Task: estimate the r2SCAN result for Ca3MoO6 (No. 36) (remark: without LO-TO splitting).
Answer: highest optical phonon frequency at Γ 908 1/cm

Experimentally, La2O3 (P-3m1) has a highest zone-centre phonon of 408 cm⁻¹ (single crystal, Raman spectroscopy).
Task: estimate the r2SCAN result for hexagonal La2O3 (P-3m1) (remark: without LO-TO splitting).
Answer: highest optical phonon frequency at Γ 441 1/cm

Q: What does r2SCAN+U give for LaMoO4 (C2/c) (remark: without LO-TO splitting)?
A: The highest optical phonon frequency at Γ is 786 1/cm.

Q: What does r2SCAN+U give for GaTiF6 (No. 2) (remark: without LO-TO splitting)?
A: The highest optical phonon frequency at Γ is 648 1/cm.

Task: estimate the r2SCAN+U result for CuMgVO4 (No. 63) (remark: without LO-TO splitting).
Answer: highest optical phonon frequency at Γ 874 1/cm

Task: estimate the r2SCAN+D4 result for AcSiSe3 (No. 14) (remark: without LO-TO splitting).
Answer: highest optical phonon frequency at Γ 546 1/cm

Task: estimate the HSE06 result for Al2Sn2O7 (No. 15) (remark: without LO-TO splitting).
Answer: highest optical phonon frequency at Γ 887 1/cm

Q: What does r2SCAN+U give for MgMnTi2O6 (No. 146) (remark: without LO-TO splitting)?
A: The highest optical phonon frequency at Γ is 699 1/cm.

Q: What does r2SCAN give for AgCuZnGeTe4 (No. 82) (remark: without LO-TO splitting)?
A: The highest optical phonon frequency at Γ is 218 1/cm.

Task: estimate the r2SCAN+rVV10 result for Ag2MgSiS4 (No. 121) (remark: without LO-TO splitting).
Answer: highest optical phonon frequency at Γ 510 1/cm

Task: estimate the HSE06 result for thortveitite-type cadmium diarsenate (remark: without LO-TO splitting).
Answer: highest optical phonon frequency at Γ 965 1/cm

Task: estimate the B3LYP result for Cd4BeTe5 (No. 82) (remark: without LO-TO splitting).
Answer: highest optical phonon frequency at Γ 372 1/cm

Task: estimate the r2SCAN+rVV10 result for AgInGeSe4 (No. 82) (remark: without LO-TO splitting).
Answer: highest optical phonon frequency at Γ 277 1/cm

Q: What does r2SCAN give for CuMoO4-III (P-1) (remark: without LO-TO splitting)?
A: The highest optical phonon frequency at Γ is 874 1/cm.

Task: estimate the HSE06 result for PbDy2Te4 (No. 10) (remark: without LO-TO splitting).
Answer: highest optical phonon frequency at Γ 146 1/cm

Q: What does r2SCAN give for Sm3GaS6 (Cmc21) (remark: without LO-TO splitting)?
A: The highest optical phonon frequency at Γ is 366 1/cm.

Q: What does HSEsol give for Sr2OTe (No. 129) (remark: without LO-TO splitting)?
A: The highest optical phonon frequency at Γ is 374 1/cm.

Task: estimate the r2SCAN+rVV10 result for Cs6PbSe4 (No. 186) (remark: without LO-TO splitting).
Answer: highest optical phonon frequency at Γ 144 1/cm

Task: estimate the HSE06 result for Ag2BeGeO4 (I-4) (remark: without LO-TO splitting).
Answer: highest optical phonon frequency at Γ 817 1/cm

Task: estimate the r2SCAN+rVV10 result for stannous telluride (SnTe) (No. 62) (remark: without LO-TO splitting).
Answer: highest optical phonon frequency at Γ 149 1/cm

Q: What does PBE0 give for cubic lead(II) zirconate (remark: without LO-TO splitting)?
A: The highest optical phonon frequency at Γ is 548 1/cm.

Task: estimate the HSEsol result for CuAu-I ordered InGaAs2 (remark: without LO-TO splitting).
Answer: highest optical phonon frequency at Γ 253 1/cm

Task: estimate the HSEsol result for InAl3Te4 (No. 8) (remark: without LO-TO splitting).
Answer: highest optical phonon frequency at Γ 440 1/cm

Q: What does r2SCAN0 give for LiDyO2 (Pnma) (remark: without LO-TO splitting)?
A: The highest optical phonon frequency at Γ is 700 1/cm.